ordered W$_{0.25}$Mo$_{0.75}$SeTe [Cm, monoclinic], 2D form, 2-layer / r²SCAN+D3(BJ) / theoretical E$_g$ (direct) 0.789 eV
Cs2SrZn2S4 [C2/m], (010) surface, 6.1 Å film / HISS / theoretical E$_g$ (direct) 2.035 eV
MgZn3SSe3 [P3m1] / HSEsol / theoretical E$_g$ (direct) 2.546 eV
ordered Cd$_{0.5}$Hg$_{0.5}$Se [Cm, monoclinic] / HISS / theoretical E$_g$ (direct) 0.949 eV
Hg2SiTe4 [I-42m], (101) surface, 11.1 Å film / HISS / theoretical E$_g$ (direct) 2.224 eV
InAl$_2$N$_3$ [Cc, monoclinic] / GW (G₀W₀@r²SCAN) / theoretical E$_g$ (direct) 3.461 eV
Ga$_2$AlNP$_2$ [I$\bar{4}$m2, tetragonal], (100) surface, 7.3 Å slab / DFT-HSE06 / theoretical E$_g$ (direct) 1.483 eV
ordered PbS$_{0.25}$Se$_{0.25}$Te$_{0.5}$ [Cm, monoclinic], (010) surface, 8.8 Å slab / DFT-HSE06 / theoretical E$_g$ (direct) 1.444 eV
YTlGeBr$_6$ [P312, trigonal] / DFT-HSE06 / theoretical E$_g$ (direct) 4.245 eV
ordered In$_{0.5}$Ga$_{0.5}$S$_{0.5}$Se$_{0.5}$ [Pmn2$_1$, orthorhombic] / HLE16 / theoretical E$_g$ (direct) 2.057 eV
LiMgBN$_2$ [I$\bar{4}$m2, tetragonal], (100) surface, 3.8 Å slab / rMS-RPBEl / theoretical E$_g$ (direct) 3.051 eV
BiAs$_3$ [R$\bar{3}$m, rhombohedral], (0001) surface, 3.7 Å slab / DFT-PBEsol / theoretical E$_g$ (direct) 0.792 eV
FeSeS [P2$_1$3, cubic], (001) surface, 11.0 Å slab / r²SCAN+rVV10 / theoretical E$_g$ (direct) 0.949 eV
Ga2AlSb3 [Cmc21], (100) surface, 19.4 Å film / DFT-HSE06 / theoretical E$_g$ (direct) 1.419 eV
TlHF$_2$ [I4/mcm, tetragonal], (100) surface, 14.6 Å slab / DFT (LDA) / theoretical E$_g$ (direct) 3.565 eV
Mg$_2$GeSe$_4$ [I$\bar{4}$2m, tetragonal], (101) surface, 5.2 Å slab / DFT-HSE06 / theoretical E$_g$ (direct) 3.424 eV [observed: bulk Mg2GeSe4 (orthorhombic, Pnma): band gap = 2.02 eV (single crystal)]
Cd2HgTe3 [Pmn21], (100) surface, 9.2 Å film / DFT (LDA) / theoretical E$_g$ (direct) 0.993 eV
LiAlSe₂(110) [I-42d], film thickness 10.3 Å / DFT-r2SCAN / theoretical E$_g$ (direct) 3.175 eV [observed: bulk LiAlSe2 (Pna21): band gap = 3.6 eV (powder, optical band gap)]
CsRb4Br5 [I4/mmm], (110) surface, 6.9 Å film / DFT-HSE06 / theoretical E$_g$ (direct) 5.258 eV
RbAu$_2$PSe$_4$ [I222, orthorhombic], (010) surface, 12.0 Å slab / DFT-HSE06 / theoretical E$_g$ (direct) 2.683 eV
SnGe$_4$C [Cm, monoclinic], (010) surface, 7.6 Å slab / DFT-HSE06 / theoretical E$_g$ (direct) 0.771 eV
PbGeTeO6 [P312], (11-20) surface, 5.1 Å film / DFT (LDA) / theoretical E$_g$ (direct) 2.844 eV
LiLuSTe [P3m1], (11-20) surface, 6.1 Å film / HISS+SOC / theoretical E$_g$ (direct) 2.856 eV
AgTlI2 [I4/mcm] / sX-LDA / theoretical E$_g$ (direct) 1.933 eV